We ran anisotropic Eliashberg theory in r2SCAN on Ti3AlC4 (Pm-3m) and found that its r2SCAN superconducting critical temperature from the anisotropic Eliashberg equations with any spin–orbit coupling (SOC) correction applied is 1.1 K.
Experimentally, Cu3TaSe4 (P-43m) has a band gap of 2.43 eV (powder, optical absorption). We ran HSEsol on sulvanite-type copper tantalum selenide (P-43m) and found that its calculated Eg^dir is 3.04 eV, its calculated band gap including spin-orbit coupling is 2.42 eV, its ρ_calc is 6.33 g/cm3 and its signed distance to the hull of all other phases (positive above) is -106 meV/atom.
We ran PBEsol, with HSE06's band energies on AlCdGaS4 (I-4) and found that its n-type weighted mobility is 28 cm2/V·s and its electron mobility along the c axis of a tetragonal, trigonal or hexagonal crystal is 200 cm2/V·s.
When kyawthuite (BiSbO4) (C2/c) is calculated with HSE06, the calculated electronic band gap is 4.33 eV.
In experiments on PtS2 (P-3m1), the formation enthalpy is -108.8 kJ/mol. When 1T-platinum disulphide is calculated with r2SCAN+rVV10, the heat of formation is -0.45 eV atom⁻¹.
We ran r2SCAN+rVV10 on chalcopyrite As2MgSn (I-42d) and found that its calculated electronic band gap is 1.01 eV.
When CdZnGe2P4 (I-4) is calculated with AMSET without the carriers' screening of phonons (r2SCAN's bands fitted to HSE06's, with spin-orbit coupling), the relative contribution of polar optical phonons to hole scattering in the pure crystal at 900 K is 86 %, the best-to-worst-axis S²σ ratio at 900 K from AMSET, at the hole concentration that maximises the best-axis S²σ is 1.0, the (S²σ)_max for hole doping along the highest-PF axis (AMSET, T = 900 K) is 59.0 μW/(cm K²), the σ (p = 10¹⁹ cm⁻³, 900 K, AMSET) is 57 S/cm and the μp from AMSET at 900 K and 10¹⁹ holes/cm³ is 36 cm2/V·s.
When Bi2Ca3Te6 (R-3m) is calculated with r2SCAN's bands fitted to HSE06's (with spin-orbit coupling), the HSE06+SOC band gap of the bands used is 0.27 eV.
We ran r2SCAN on the Ag7Al3(011) surface (Amm2) and found that its surface energy γ is 1.00 J m-2.
When O12SrW4 (Im-3m) (temperature: 300, grain: 20, mass of: Sr, mass: 1.0) is calculated with Boltzmann equation in r2SCAN, with Sr's mass set to 1, the mean phonon Γ/ω at room temperature (r2SCAN BTE, atomic mass of one species altered) is 1.14 %, the relative coherence contribution to the lattice thermal conductivity at room temperature (BTE, r2SCAN, one element's mass changed) is 3.25 %, the four-phonon scattering fraction for heat-carrying modes at room temperature from the Boltzmann transport equation with r2SCAN and an altered atomic mass for one element is 8.0 % and the phonon MFP at 50% κL accumulation at room temperature from the r2SCAN BTE with the atomic mass of one element modified is 39.0 nm.
We ran HSE06 on Cr3InMn2Se8 (R-3m) and found that its calculated electronic band gap is 0.96 eV.
When LuMn2O5 (Pbam) is measured, the volume is 10.65 Å³/atom (diffraction). When LuMn2O5 (Pbam) is calculated with r2SCAN, the cell volume per atom is 10.6 Å³ per atom.
When CaGa2O4 (Pna21) is calculated with r2SCANh, the heat of formation is -2.48 eV atom⁻¹.
We ran optB86b-vdW on CaF8In2 (C2/m) and found that its magnetization M is 0.00 μB per atom.
When Ca4Ge4O20Ti3Zr (P-1) is calculated with r2SCAN, the cell volume per atom is 12.3 Å³ per atom.
Measurements on K3Bi (P63/mmc) find a formation enthalpy of -0.5869 eV/atom. When hexagonal tripotassium bismuthide (P63/mmc) is calculated with r2SCAN+rVV10, the heat of formation is -0.51 eV atom⁻¹.
When Cu3ScO6 (Cmmm) is calculated with r2SCAN+U, the cell volume per atom is 10.2 Å³ per atom.
When Sc3RuB7 (Cmcm) is calculated with r2SCAN, the heat of formation is -0.83 eV atom⁻¹.
We ran r2SCAN+rVV10 on BeHgSe2 (I-42d) and found that its G is 29 GPa and its elastic modulus is 76 GPa.
We ran r2SCAN on Cd2CuGaTe4 (I-42m) and found that its phononic thermal conductivity κph parallel to the crystallographic a axis at room temperature from the BTE at the r2SCAN level is 4.48 W/m-K, its r2SCAN lattice thermal conductivity κL in the b direction at room temperature from the phonon Boltzmann equation is 4.48 W/m-K, its lattice thermal conductivity along [001] at room temperature obtained by solving the BTE with r2SCAN force constants is 4.11 W/m-K, its κ-weighted median phonon MFP (r2SCAN, BTE, 300 K) is 99.7 nm, its κL (avg., isotopically pure, 300 K, r2SCAN-BTE) is 4.41 W/m-K and its τ_4ph⁻¹/τ_tot⁻¹ for heat-carrying modes (r2SCAN-BTE, T = 300 K) is 16.9 %.
When C3OZr4 (Cmmm) is calculated with isotropic Eliashberg theory in r2SCAN, the superconducting critical temperature Tc from the isotropic Eliashberg equations is 0.6 K.
We ran r2SCAN+U on LiV(HPO4)(PO4) (Pc) and found that its MFP above which phonons contribute half of κL at room temperature from the Boltzmann transport equation with r²SCAN+U is 30.8 nm and its four-phonon scattering fraction for heat-carrying modes at room temperature from the Boltzmann transport equation with r2SCAN+U is 14.0 %.
When InTe8Zr4 (R-3m) is calculated with r2SCAN, the G is 17 GPa and the elastic modulus is 38 GPa.
We ran Boltzmann equation in r2SCAN+U on Ni9O10Zn (P-1) (remark: without scattering by spins) and found that its κL,max/κL,min at room temperature from the r²SCAN+U phonon BTE is 1.13, its κ_lat along the lowest-conductivity axis (T = 300 K, BTE, r²SCAN+U) is 19.70 W/m-K and its κl,avg (300 K, phonon BTE, r2SCAN+U) is 21.05 W/m-K.
We ran r2SCAN on the (112) surface of Mn6RhPt (P4/mmm) and found that its WF is 4.57 eV.
When ORhZr3 (Pnma) (treated as non-magnetic) is calculated with r2SCAN, the ρ_calc is 7.77 g/cm3, the cohesive energy per atom is 6.62 eV atom⁻¹ and the electronic density of states at the Fermi level N(EF) is 0.425 per eV per atom.
We ran PBEsol, harmonic on cubic O3SrV (Pm-3m) and found that its lowest zone-centre optic phonon wavenumber calculated with PBEsol (negative when imaginary) is 161 cm-1, its ω_max(Γ) (PBEsol, no NAC) is 572 cm-1, its lowest phonon frequency at cell-doubling q-points (PBEsol, negative if imaginary) is 114 cm-1, its PBEsol frequency of the most unstable phonon mode (negative, or 0 if no mode is unstable) is 0 cm-1, its upper edge of the PBEsol phonon spectrum is 760 cm-1 and its mean vibrational frequency calculated with the PBEsol functional is 339 cm-1.
When Sn5Te6 (C2/m) (temperature: 300) is calculated with Boltzmann equation in r2SCAN (remark: without scattering by electrons; metallic, and in good metals electrons carry most of the heat; the lattice part leaves out scattering by electrons, so may be too high), the average lattice thermal conductivity at room temperature (r2SCAN) is 1.12 W/m-K, the 300 K lattice thermal conductivity (LTC) in the lowest-κ direction from r2SCAN Boltzmann transport calculations is 0.93 W/m-K and the ratio of κL in the most conductive direction to that in the least conductive at room temperature (Boltzmann transport, r²SCAN) is 1.51.
When Ca3Ga2N4 (C2/c) is calculated with r2SCAN, the G is 71 GPa and the elastic modulus is 178 GPa.
When GaAlSnTe (Cc) is calculated with HSE06, the calculated electronic band gap is 1.20 eV.
When PRuTa (Pnma) is calculated with r2SCAN, for the best-conducting or the mean polarisation (remark: above a zero of ε1 at 0.27 eV that is too damped to count), the energy of the first plasmon for the polarisation of highest conductivity or averaged over polarisations is 23.70 eV.
We ran r2SCAN on C3Sc4 (I-43d) and found that its phononic thermal conductivity κph parallel to the crystallographic a axis at room temperature from the BTE at the r2SCAN level is 10.58 W/m-K, its r2SCAN lattice thermal conductivity κL in the b direction at room temperature from the phonon Boltzmann equation is 10.58 W/m-K, its lattice thermal conductivity along [001] at room temperature obtained by solving the BTE with r2SCAN force constants is 10.58 W/m-K, its κ-weighted median phonon MFP (r2SCAN, BTE, 300 K) is 18.8 nm, its τ_4ph⁻¹/τ_tot⁻¹ for heat-carrying modes (r2SCAN-BTE, T = 300 K) is 12.0 % and its largest principal value of the r2SCAN BTE lattice thermal conductivity tensor at room temperature is 10.58 W/m-K.